DFT results

formula  space group  case  method  remark  result  observed
1T-HfS2  -  -  rVV10  -  theoretical largest E_g near the Fermi energy 0.979 eV; theoretical HOMO-LUMO energy gap ΔE_HL 0.979 eV  band gap = 1.96 eV (indirect)
CsK3Cu2P2  Pm  neutral Cs vacancy, 32-atom cell  r2SCAN+D4  -  theoretical largest E_g near the Fermi energy 1.089 eV; theoretical HOMO-LUMO energy gap ΔE_HL 0.000 eV  -
Pt2SnHfS8  #1  neutral native sulfur interstitial, supercell of 24 atoms  HSE06+D3(BJ)  -  theoretical largest E_g near the Fermi energy 1.536 eV; theoretical HOMO-LUMO energy gap ΔE_HL 1.536 eV  -
Ti5Pt5Ge3Si2  R3m  -  DFT-PBEsol  -  theoretical largest E_g near the Fermi energy 0.889 eV; theoretical HOMO-LUMO energy gap ΔE_HL 0.889 eV  -
α-PbO2-type GeO2  -  substitutional magnesium impurity at the germanium site, 1 out of 8  DD-r2SCANH  -  theoretical largest E_g near the Fermi energy 2.571 eV; total spin magnetic moment of the cell 2 Bohr magnetons; largest atomic spin magnetic moment 0.624 Bohr magnetons  undoped GeO2 (rutile, P42/mnm): band gap = 4.68 eV (10 K, optical absorption)
HgCd4S3Se2  #8  substitutional copper impurity at the cadmium site (next to 4 Se), 1 out of 12  DFT-HSE06  -  theoretical largest E_g near the Fermi energy 0.902 eV; theoretical HOMO-LUMO energy gap ΔE_HL 0.000 eV  -
Cu2NaH2Se2O10  #12  -  DFT-HSE06  doubtful  theoretical largest E_g near the Fermi energy 1.676 eV  -
Sb2STe2  -  substitutional arsenic impurity at the tellurium site (site 1 of 4) in a sheet, 1 out of 8  PBEsol+D3(BJ)  -  theoretical largest E_g near the Fermi energy 0.765 eV; theoretical HOMO-LUMO energy gap ΔE_HL 0.000 eV  -
Ag3RbS2  #12  substitutional iodine impurity at the sulfur site (site 2 of 2), 1 out of 12  DFT-HSE06  -  theoretical largest E_g near the Fermi energy 1.029 eV; theoretical HOMO-LUMO energy gap ΔE_HL 0.000 eV  -
AgRbSiF6  #149  neutral interstitial oxygen, supercell of 27 atoms  r2SCAN0  -  theoretical largest E_g near the Fermi energy 3.136 eV; theoretical HOMO-LUMO energy gap ΔE_HL 2.493 eV; total spin magnetic moment of the cell 2 Bohr magnetons; largest atomic spin magnetic moment 1.075 Bohr magnetons  -
Li3H3N2  #6  neutral native nitrogen interstitial, supercell of 32 atoms  DFT-PBEsol  -  theoretical largest E_g near the Fermi energy 0.720 eV; theoretical HOMO-LUMO energy gap ΔE_HL 0.720 eV  -
2H-SiC  #186  substitutional hydrogen impurity at the silicon site, 1 out of 24  MGGAC  -  theoretical largest E_g near the Fermi energy 1.199 eV; theoretical HOMO-LUMO energy gap ΔE_HL 0.734 eV  undoped SiC (2H, P63mc): band gap = 3.2 eV
MnLiCsTe2  #119  neutral native manganese interstitial, supercell of 45 atoms  r2SCAN+rVV10  not the ground state  theoretical largest E_g near the Fermi energy 0.730 eV; theoretical HOMO-LUMO energy gap ΔE_HL 0.273 eV  -
orthorhombic perovskite NbKO3  -  substitutional sulfur impurity at the oxygen site (5-fold site), 16.7% S substitution  LC-ωPBE  -  theoretical largest E_g near the Fermi energy 7.277 eV; theoretical HOMO-LUMO energy gap ΔE_HL 7.277 eV  -
Cu2ZnSiSe4  Pmn21  Cd substituting for Zn, 12.5% Cd  r2SCANh  -  theoretical largest E_g near the Fermi energy 1.635 eV; theoretical HOMO-LUMO energy gap ΔE_HL 1.635 eV  undoped Cu2ZnSiSe4 (orthorhombic, wurtzite-derived, Pmn21): band gap = 2.2 eV
BeCN2  #122  substitutional zinc impurity at the beryllium site, 1 out of 12  DFT-HSE06  -  theoretical largest E_g near the Fermi energy 5.698 eV; theoretical HOMO-LUMO energy gap ΔE_HL 5.698 eV  -